Computed values

1. kesterite-type Cu2ZnSnS4: PBE+D3 formation energy -0.5 eV/atom [lab value: formation enthalpy -468 kJ/mol, or -0.606 eV per atom (at 298 K, by reaction calorimetry from simple sulphides)]
2. Au3CuNi2Sn2 (space group Amm2): PET-OMat-S (machine-learned potential) (remark: without LO-TO splitting) highest zone-center phonon 250 cm-1
3. CsPbCl3 (space group R3m), -0.5% biaxial strain parallel to (0001): PBEsol computed band gap 1.8 eV
4. ZrTi3Nb2N6 (space group P4/mmm): r2SCAN density of states within about 0.4 eV of the Fermi level 0.430 states/eV per atom
5. ordered W0.25Mo0.75S2 (space group P-6m2), -1% biaxial strain parallel to (0001): optB88-vdW electron effective mass 0.56 m_e
6. InGaAlP3 (space group P3m1), +2% (0001) biaxial strain, out-of-plane dimension fixed: GFN1-xTB (tight binding) energy relative to the unstrained cell 8.848 meV/atom, mean in-plane stress, positive in tension 2.960 GPa
7. w-InN, under 3 GPa: PET-OMAD-S (machine-learned potential) volume 15 Å³/atom [lab value: InN (P63mc) at ambient pressure: volume 15.39 Å³/atom (diffraction)]
8. BiNbO4 (space group I-4m2), under 5 GPa: PBE lattice constant a 3.965 Å, lattice constant c 11.88 Å, density 6.508 g/cm³, mean distance to the nearest neighbour 2.032 Å [lab value: BiNbO4 (phase not stated) at ambient pressure: density 7.297 g/cm³ (from XRD lattice parameters)]
9. NaMo2O4 (space group I41/amd): PBE magnetic moment 0.0 μB/atom
10. Cu2AuBi (space group F-43m): PBE density of states within about 0.2 eV of the Fermi level 0.471 states/eV per atom, mean Fermi velocity 7.466 10⁵ m/s
11. Mg2Pt (space group P6222): PBEsol density of states within about 0.4 eV of the Fermi level 0.350 states/eV per atom
12. Cd2LiGe (space group F-43m), under 4.5 GPa: PET-MAD-S 1.6 (machine-learned potential) volume 18 Å³/atom
13. WCrAl10 (space group P312): r2SCAN density of states within about 0.4 eV of the Fermi level 0.222 states/eV per atom
14. GeSb2S4, 2D form: PBEsol mean distance to the nearest neighbour 2.632 Å, height between the outermost atoms 9.817 Å, lattice constant a 3.805 Å, mean distance from the S site to its first shell of neighbours 2.749 Å
15. ordered W0.5Mo0.5Se2 (space group Pmmn), +1% biaxial strain parallel to (010): GFN1-xTB (tight binding) (remark: doubtful) electron effective mass 0.96 m_e
16. LuRu3Si2 (space group P6/mmm): rVV10 (remark: doubtful: it includes the strain energy of another functional's geometry) formation energy -0.5 eV/atom